1. trigonal C1 Ir7 Ni2 (space group P-3m1): r2SCAN meta-GGA volume per atom 12.7 A^3/atom
2. monoclinic Ge2 O7 Sc2 (space group C2/c): r2SCAN, of the electrons alone, at long wavelengths index of refraction 2.063, Δn 0.040; vs experimental value: Ge2 O7 Sc2 (C2/m): refractive index 1.847
3. rhombohedral Cd1 Ni3 S2 Tl1 (space group R-3m): GGA-PBEsol calculated energy band gap 0.00 eV
4. monoclinic F2 H4 K1 Na5 (space group C2/m): r2SCAN+rVV10 volume per atom 14.3 A^3/atom
5. tetragonal As2 Mg1 O4 Th3 (space group I-4m2), temperature: 300: Boltzmann equation in PET-MAD, on a structure that the potential relaxed and DFT didn't relative coherence contribution to the lattice thermal conductivity at 300 K (BTE, machine-learned potential) 3 %, fraction of the scattering of heat-carrying phonons arising from four-phonon (4ph) processes at 300 K in a Boltzmann transport calculation with a machine learning interatomic potential (MLIP) 5 %, phonon MFP at 50% of cumulative κ_L at 300 K from the Boltzmann transport equation with an MLIP 22.3 nm
6. monoclinic F1 O6 P2 Y1 (space group C2): DFT-LDA ion-clamped dielectric constant 2.68, minimum optical phonon frequency at q = 0 -28 cm-1, highest phonon frequency at Γ with the non-analytical term correction 1326 cm-1
7. Pt5AgSi (space group P4/mmm): r2SCAN meta-GGA net spin moment 0.00 Bohr magnetons per atom
8. trigonal As2 Cu1 Li1 Th1 (space group P3m1): r2SCAN meta-GGA static dielectric constant ε_0 22.7
9. tetragonal Br4 Na2 Sb1 (space group I4/mmm): r2SCAN+rVV10, from the optical spectrum Drude plasma frequency 3.88 eV
10. rhombohedral Pt1 Se2 (space group R-3m): r2SCAN+D4 formation energy from the elements -0.44 eV per atom
11. rhombohedral I1 S1 Sm1 (space group R-3m): vdW-DF-cx density ρ 5.32 g cm⁻³, energy relative to competing phases 19 meV per atom; vs experimental value: density 5.28 g/cm³ (rhombohedral, X-ray density)
12. rhombohedral Al1 Cl3 F6 (space group R-3): vdW-DF3-opt2 formation energy from the elements -1.67 eV per atom
13. θ-CuAl2, compare: structure: DFT-LDA volume in the local-density approximation 14.04 A^3/atom, E_f (LDA) -0.189 eV per atom; vs experimental value: volume 14.96 Å³/atom (diffraction), formation enthalpy -40.2 kJ/mol (θ)
14. cubic F6 Hf1 Rb2 (space group Fm-3m): HSE06 hybrid DFT calculated smallest valence-to-conduction band separation at the same k-point 9.35 eV
15. orthorhombic Co1 La2 N3 (space group Immm): r2SCAN+rVV10 volume per atom 14.6 A^3/atom
16. rhombohedral Mn1 Na2 O6 Te1 (space group R3): r2SCAN+U volume per atom 12.0 A^3/atom